DFT results

KSrRhF₆ [P312]
functional: HSE06
calculated smallest direct gap: 4.578 eV

BaSr₅SPo₃Te₂ [Cm]
functional: HSE06
calculated smallest direct gap: 2.352 eV

wolframite-type ScNbO₄ [P2/c]
functional: ωB97X
calculated smallest direct gap: 10.30 eV
expt.: band gap = 4.8 eV (monoclinic wolframite-type, powder, UV-vis diffuse reflectance)

TaRhPb [F4̄3m]
functional: GW (G0W0 from HSE06)
calculated smallest direct gap: 2.164 eV

BaYAgTe₃ [Cmcm]
functional: HSE12s+SOC
calculated smallest direct gap: 1.463 eV

GeSc₂Se₄ [R3m]
functional: HSE06
calculated smallest direct gap: 1.366 eV

Sb₂SSeTe [P2₁/m], under biaxial strain of +3% in the (010) plane, other dimensions fixed
functional: HSEsol
calculated smallest direct gap: 0.841 eV

CaZnOTe [P6₃mc]
functional: HSE06
calculated smallest direct gap: 2.405 eV